DFT results

HSE06@PBE gives α-quartz silicon(IV) oxide a calculated minimum vertical band gap of 8.092 eV. Experimentally, SiO2 (P42/mnm) has an optical gap of 8.75 eV (single crystal, 290 K, optical absorption threshold).